## MnFe4 (space group Fmmm)
DFT (PBEsol) results
cell parameter a: 2.772 Å
b lattice parameter: 3.925 Å
unit-cell parameter c: 19.81 Å
volumetric mass density: 8.579 g cm⁻³
mean nearest-neighbour distance: 2.402 Å

## PtZrS₄, atomically thin sheet, εxx = +1.6%, other strain components zero, x ∥ shortest lattice vector
DFT (PBEsol) results
theoretical band-gap energy: 0.78 eV

## BiSnSbTe₄, atomically thin sheet
WC results
CBM effective mass: 0.10 m_0

## tetragonal AuCsI₃ (space group #139)
DFT (PBE) results
theoretical minimum vertical band gap: 0.801 eV
experiment: band gap = 1.06 eV (powder, optical absorption edge)

## CdHgS2 (space group P3m1)
PBE+D3(BJ) results
theoretical minimum vertical band gap: 0.184 eV

## Ta4Mo2RuCo (space group R-3m), +1% biaxial strain in the (0001) plane
DFT (PBEsol) results
density of states N(E) averaged over approximately EF ± 0.2 eV: 0.468 states/eV per atom
electron spin polarization in an energy window around EF: 43.40 %
largest on-site spin moment: 1.038 Bohr magnetons
energy difference ΔE with respect to the unstrained lattice: 3.574 meV/atom
mean biaxial stress (tension positive): 3.936 GPa

## SnSi₃O₈ (space group #12), at the lattice parameters of GeSi₃O₈
HSE06@PBE results
theoretical minimum vertical band gap: 6.484 eV

## C15 V₂Hf (space group #227)
DFT (PBE) results
density of states N(E) averaged over approximately EF ± 0.2 eV: 2.381 states/eV per atom

## GaAs
DFT-LDA results
polycrystalline shear modulus in the Voigt-Reuss-Hill approximation: 44.41 GPa
polycrystalline Young's modulus (Hill): 111.5 GPa
elastic constant C11: 116.9 GPa
elastic constant C12: 55.33 GPa
elastic constant C44: 56.75 GPa
experiment: shear modulus = 46.6 GPa, Young's modulus = 117 GPa, C11 = 122.1 GPa (zincblende), C12 = 53.8 GPa (cubic, single crystal), C44 = 59.44 GPa (zincblende, single crystal, 298 K, adiabatic)

## Zn₃SSeTe (space group #156)
PET-OMat-S (machine-learned potential) results
lowest zone-centre optic mode frequency (negative when imaginary): 40.98 cm-1

## Co₆Mn (space group #63)
DFT (PBEsol) results
remark: doubtful
magnetic moment: 0.88 μB per atom

## HfO₂ (space group #29)
DFT-LDA results
theoretical minimum vertical band gap: 4.473 eV
experiment: HfO2 (monoclinic, P21/c): smallest direct gap = 5.61 eV (powder, 300 K, diffuse reflectance)

## KBBF (KBe2BO3F2) (space group R32), -0.75% biaxial strain in the (0001) plane
PBE0@PBE results
theoretical band-gap energy: 8.52 eV
experiment: unstrained KBe2BO3F2 (R32): optical gap = 9.7 eV (7 K, lowest)

## V₅HfCN₅ (space group #156), (0001) biaxial strain, ε = -3.6%
r2SCAN meta-GGA results
cell parameter a: 2.745 Å
unit-cell parameter c: 16.27 Å
volumetric mass density: 8.058 g cm⁻³
mean nearest-neighbour distance: 2.057 Å
distance from vanadium to the closest atom in its first coordination shell: 2.018 Å
first-shell V bond distance (max.): 2.080 Å

## PdCo (space group #187)
EAM (force field) results
remark: without LO-TO splitting
highest optical phonon frequency at Γ: 262 cm-1

## L10 FeNi, uniaxial strain ε = +3% along [001]
r2SCAN meta-GGA results
V/N: 11.2 A^3/atom
experiment: unstrained FeNi (P4/mmm): volume = 11.49 Å³/atom (diffraction)